{"compound": "cubic AgMnF3", "space_group": "Pm-3m", "method": "DFT (r2SCAN)", "remark": "not the ground state", "largest local spin magnetic moment μ_spin [μ_B]": 4.500}
{"compound": "tetragonal Sc6InB2Sb", "space_group": "P4/mmm", "method": "PET-OMAD-S (machine-learned potential)", "remark": "without LO-TO splitting", "highest phonon wavenumber at q = 0 (without LO–TO splitting) [cm-1]": 536}
{"compound": "trigonal HfZrSSe3", "space_group": "P3m1", "system": "+1.5% (0001) biaxial strain", "method": "optB88-vdW", "average volume per atom [Å^3/atom]": 25.3}
{"compound": "tetragonal Tl2InGaSe4", "space_group": "I-42m", "method": "DFT (PBEsol)", "bulk elastic modulus [GPa]": 32}
{"compound": "cubic Ba2ZrTiO6", "space_group": "Fm-3m", "system": "+0.8% (110) biaxial strain", "method": "DFT (PBEsol)", "calculated density [g cm⁻³]": 6.197, "average nearest-neighbor distance [Å]": 2.172, "shortest bond length from O to its first coordination sphere [Å]": 1.980, "longest O bond length in the first coordination shell [Å]": 2.110, "strain perpendicular to the (110) plane [%]": -0.525}
{"compound": "rhombohedral NbSiC2", "space_group": "R3m", "method": "DFT (PBEsol)", "average volume per atom [Å^3/atom]": 12.1}
{"compound": "tetragonal HfTiO4", "space_group": "P-4m2", "method": "HSE03", "calculated band gap [eV]": 3.64, "experiment": "HfTiO4 (orthorhombic, Pbcn): optical gap 3.42 eV (film, annealed, indirect allowed transition, XPS Hf:Ti 0.38:0.62, optical absorption)"}
{"compound": "monoclinic LuScTa2O8", "space_group": "P2", "system": "ε_biax = +1.6% in the (001) plane, all other strains zero", "method": "MACE-MPA-0 (machine-learned potential)", "strain energy Es [meV atom⁻¹]": 7.018, "average in-plane stress (tensile positive) [GPa]": 5.529}
{"compound": "monoclinic BaSrBi4O12", "space_group": "P2/m", "method": "MACE-MPA-0+D3(BJ) (machine-learned potential)", "remark": "without LO-TO splitting", "highest phonon wavenumber at q = 0 (without LO–TO splitting) [cm-1]": 589}
{"compound": "CuPt-ordered Ga2PAs", "method": "DFT (PBE)", "elastic tensor component C33 [GPa]": 145.1, "elastic tensor component C44 [GPa]": 39.28, "Poisson's ratio from the Hill-averaged bulk and shear moduli": 0.240, "Vickers hardness (empirical model) [GPa]": 6.674, "longitudinal wave velocity of the polycrystalline aggregate [km/s]": 5.352, "vt (polycrystal) [km/s]": 3.132}
{"compound": "orthorhombic Al3PAsSb", "space_group": "Imm2", "method": "DFT (PBE)", "remark": "doubtful", "static k value": 12.2}
{"compound": "hexagonal TaWB4", "space_group": "P-6m2", "method": "PET-OMat-S (machine-learned potential)", "elastic tensor component C44 [GPa]": 223.0}
{"compound": "trigonal AlBN2", "space_group": "P3m1", "system": "-1.2% (0001) biaxial strain", "method": "DFT (PBE)", "strain perpendicular to the (0001) plane [%]": 0.406}
{"compound": "monoclinic ZnV2O6", "space_group": "C2", "system": "ε_biax = +2.25% in the (001) plane, all other strains zero", "method": "DFT (r2SCAN)", "orientationally averaged effective hole mass (harmonic average) [m_0]": 2.369}
{"compound": "cubic NiCuAl", "space_group": "F-43m", "method": "WC", "electronic density of states near the Fermi level (within about 0.2 eV) [states/eV per atom]": 0.532, "mean Fermi speed [10⁵ m/s]": 7.169}
{"compound": "monoclinic MnPS3", "space_group": "C2/m", "system": "ε_biax = +2.4% in the (001) plane, all other strains zero", "method": "TASK", "total magnetic moment per atom [μB/atom]": 0.00}
{"compound": "FeCo3Pt2", "space_group": "P3m1", "method": "DFT (PBE)", "total magnetic moment per atom [μB/atom]": 1.36}
{"compound": "buetschliite (K2CaC2O6)", "method": "DFT (r2SCAN)", "average volume per atom [Å^3/atom]": 13.7, "experiment": "volume 13.80 Å³/atom (diffraction)"}
{"compound": "wurtzite ZnTe", "space_group": "P63mc", "method": "DFT (PBE)", "calculated band gap [eV]": 1.35, "experiment": "ZnTe (P63mc): band gap 2.3 eV (nanostructure, micro-photoluminescence of single nanowires at room temperature)"}
{"compound": "rock-salt InN", "system": "at the lattice parameters of ScN", "method": "hybrid DFT (HSE06)", "calculated direct band gap [eV]": 2.874, "experiment": "unstrained InN (wurtzite, P63mc): band gap 0.7 eV (298 K, approximate)"}
{"compound": "trigonal PtSnWTe6", "space_group": "P3m1", "method": "DFT (LDA)", "electronic density of states near the Fermi level (within about 0.2 eV) [states/eV per atom]": 0.625}
{"compound": "Zr6AlSiC4", "space_group": "P-6m2", "method": "AM05", "electronic density of states near the Fermi level (within about 0.4 eV) [states/eV per atom]": 0.293}
{"compound": "cadmoselite (CdSe)", "method": "DFT (PBE)", "calculated density [g cm⁻³]": 5.325, "average nearest-neighbor distance [Å]": 2.685, "a-axis lattice constant [Å]": 4.388, "c-axis length [Å]": 7.160, "mean distance between the selenium site and the 4 closest atoms [Å]": 2.686, "experiment": "density 5.74 g/cm³ (300 K), a = 4.309, c = 7.034 Å (hexagonal)"}
{"compound": "tetragonal NaCuS", "space_group": "P4/nmm", "system": "+2% (001) biaxial strain", "method": "PET-MAD-S 1.6 (machine-learned potential)", "minimum optical phonon frequency ω_min at the Γ point (imaginary modes negative) [cm-1]": 82.09}
{"compound": "AgBiV4O12", "space_group": "P-1", "system": "+1.5% uniaxial strain along [010]", "method": "PET-OMAD-S (machine-learned potential)", "average volume per atom [Å^3/atom]": 14.8}
{"compound": "orthorhombic RuIrCo", "space_group": "Imm2", "system": "uniaxial [001] strain of -2.4%", "method": "PET-OMat-S (machine-learned potential)", "strain energy Es [meV atom⁻¹]": 10.85, "uniaxial stress (tension positive) [GPa]": -11.70}
{"compound": "monoclinic La2Mn3Si2", "space_group": "P2_1/c", "method": "DFT (PBE)", "largest local spin magnetic moment μ_spin [μ_B]": 2.790}
{"compound": "hexagonal NaNbSe2", "space_group": "P6_3/mmc", "system": "ε_biax = +2.4% in the (0001) plane, all other strains zero", "method": "MACE-MPA-0 (machine-learned potential)", "strain energy Es [meV atom⁻¹]": 14.44, "average in-plane stress (tensile positive) [GPa]": 4.379}
{"compound": "tetragonal YTaO4", "space_group": "P-4m2", "system": "at p = 3 GPa", "method": "r²SCAN0", "calculated direct band gap [eV]": 5.424, "experiment": "YTaO4 (C2/c) at ambient pressure: band gap 5.0 eV (transmittance)"}
{"compound": "W2ReMoO8", "system": "sheet", "method": "DFT (LDA)", "WF [eV]": 5.18}
{"compound": "tetragonal Zn2HfZrO6", "space_group": "P4/mmm", "method": "DFT (r2SCAN)", "ΔEf [eV per atom]": -2.10}
{"compound": "B2 TiNi", "method": "DFT (PBEsol)", "bulk elastic modulus [GPa]": 175, "experiment": "bulk modulus 140 GPa (B2)"}